Calculated properties

PBE0@PBE run on alpha-hafnium nitride chloride finished: calculated band gap = 4.01 eV; vs lab value: HfNCl (β, R-3m): band gap 3.5 eV (indirect, approximate)
r2SCAN meta-GGA run on Co4PdPtNi8 (space group P2/m) finished: calculated band gap = 0.00 eV
DFT-LDA run on TiCoNi2Si2 (space group Pmc21) finished: calculated band gap = 0.00 eV
r2SCAN meta-GGA run on monoclinic HfGe2SiO8 (space group Pm) finished: calculated band gap = 2.53 eV
DFT-LDA run on BiSbTe3 (space group R-3m), sheet, 2 layers finished: calculated band gap = 0.39 eV
HSEsol run on β-Sn3N4 (space group P63/m), (0001) surface, 8.6 Å film finished: calculated band gap = 0.95 eV; vs lab value: bulk Sn3N4 (γ, spinel, Fd-3m): band gap 1.55 eV
HSE06@PBE run on 2H-WTe2 (space group P63/mmc), sheet, 2 layers finished: calculated band gap = 1.46 eV; vs lab value: WTe2 (1T'): band gap 0.06 eV (monolayer, film, epitaxial, approximate, spin-orbit gap, STS and ARPES)
DFT-LDA run on trigonal WSiC2 (space group P3m1), (11-20)-oriented surface, 4.6 Å thick film finished: calculated band gap = 0.00 eV
r2SCAN+rVV10 run on monoclinic SnGeBi4Te8 (space group C2/m) finished: calculated band gap = 0.64 eV
WC run on monoclinic Sc3In2N5 (scandium indium nitride) (space group C2/m) finished: calculated band gap = 1.35 eV
DFT (PBE) run on hexagonal tungsten mononitride (WN) (space group P6_3mc), (10-10)-oriented surface, 10.0 Å thick film finished: calculated band gap = 0.00 eV
r2SCAN meta-GGA run on monoclinic gallium niobate (GaNbO4) (space group C2/m) finished: calculated band gap = 4.03 eV
HSE06@PBE run on cubic carbon (C) (space group Fd-3m), (110)-oriented surface, H-passivated thin film, t = 6.3 Å finished: calculated band gap = 3.01 eV; vs lab value: bulk C (diamond, Fd-3m): band gap 5.4 eV (0 K)
DFT (PBEsol) run on orthorhombic Ti2CrN3 (titanium chromium nitride) (space group Immm), (001)-oriented surface, 17.5 Å thick film finished: calculated band gap = 0.00 eV
HSE06@PBE run on WSSe (space group Cm), sheet, 3 layers finished: calculated band gap = 1.56 eV; vs lab value: WSSe (P3m1): optical gap 1.89 eV (film, 1 layer, 4 K, reflectance contrast and photoluminescence)
HSE03 run on γ-tellurium dioxide finished: calculated band gap = 3.80 eV; vs lab value: TeO2 (amorphous): optical gap 3.44 eV
HSE06@PBE run on monoclinic Mo3Se5Te (space group Cm), two-dimensional (2D) nanosheet, 2-layer stack finished: calculated band gap = 1.62 eV
DFT (PBEsol) run on Al4N3As (space group Amm2) finished: calculated band gap = 0.00 eV
PBE+D3 run on monoclinic Sn2GeSe6 (space group C2/m) finished: calculated band gap = 0.00 eV
r2SCAN+SOC run on Au-Cu-In compound Au3CuIn2, (110)-oriented slab, ~8 Å thick, outermost In replaced by Al finished: calculated band gap = 0.00 eV
DFT (PBE) run on rhombohedral TiNbC2 (titanium niobium carbide) (space group R-3m), (11-20)-oriented surface, 4.6 Å thick film finished: calculated band gap = 0.00 eV
HSE06@PBE run on trigonal MoW2O9 (molybdenum tungsten oxide) (space group P-3m1) (remark: doubtful: the step to a band edge, which was taken from another method's bands, may not hold here) finished: calculated band gap = 1.90 eV
r2SCAN+rVV10 run on trigonal MgZn3O4 (magnesium zinc oxide) (space group P3m1), (11-20)-oriented surface, 8.2 Å thick film finished: calculated band gap = 2.08 eV; vs lab value: Mg0.25Zn0.75O (alloy, wurtzite, P63mc): band gap 3.8 eV (film, 300 K, optical absorption)
HSE06@PBE run on orthorhombic SiGe (space group Ama2), (010)-oriented surface, H-passivated thin film, t = 11.1 Å finished: calculated band gap = 1.74 eV; vs lab value: Si0.5Ge0.5 (alloy, amorphous): optical gap 1.45 eV (film, hydrogenated a-Si,Ge:H, about 50 at.% Ge, glow discharge, Tauc plot)